compound, symmetry, method, remark, total magnetic moment per atom [μ_B/atom], experiment
GaZn2Cu2, #164, r2SCAN meta-GGA, -, 0.0, -
CuLiO, #142, r2SCAN meta-GGA, -, 0.0, -
HgAs2, #96, r2SCAN meta-GGA, -, 0.0, -
Ca3Li2N6, #193, r2SCAN meta-GGA, the magnetic order is undecided, 0.0, -
Co2Ba3F12, #224, r²SCAN+rVV10, -, 0.0, -
lithium calcium hexafluoroaluminate, #163, r2SCAN meta-GGA, -, 0.0, -
PrVO4, P21/c, r²SCAN+U, 4f moments left out, 0.0, -
Ti3Hg2Ca2GeO12, #14, r²SCANh, -, 0.0, -
Ni3ZnN, Pm-3m, r2SCAN meta-GGA, -, 0.0, -
samarium nickel oxide, #167, r2SCAN meta-GGA, 4f moments left out, 0.2, -
PdLa2O4, #64, r2SCAN meta-GGA, -, 0.0, -
CaTi2SnO6, P21/m, r2SCAN meta-GGA, -, 0.0, -
BiIn2Se, #141, r²SCAN+rVV10, -, 0.0, -
Mo3HfAlO8, #186, r²SCAN+U, -, 0.0, -
Mn2NiHgO6, #148, r²SCAN+U, the magnetic order is undecided, 0.4, -
ZnLi5N4, #83, r2SCAN meta-GGA, -, 0.0, -
BiTiSbO6, P312, r²SCAN+rVV10, -, 0.0, -
ruthenium diselenide, #205, r2SCAN meta-GGA, -, 0.0, -
Th3LaTe4, #123, r²SCAN+rVV10, the magnetic order is undecided, 0.0, -
ZnLaSb2, #14, optB86b-vdW, -, 0.0, -
L10 FePd, P4/mmm, r2SCAN meta-GGA, -, 1.7, "FePd (alloy, Fm-3m): saturation moment per atom = 1.685 μB (magnetic induction)"
Nd2PbS4, #122, HSE06 hybrid DFT, 4f moments left out, 0.0, -
TlGe2Te3, Imm2, r2SCAN meta-GGA, -, 0.0, -
Al2SbAs, I-42d, r²SCAN+rVV10, -, 0.0, -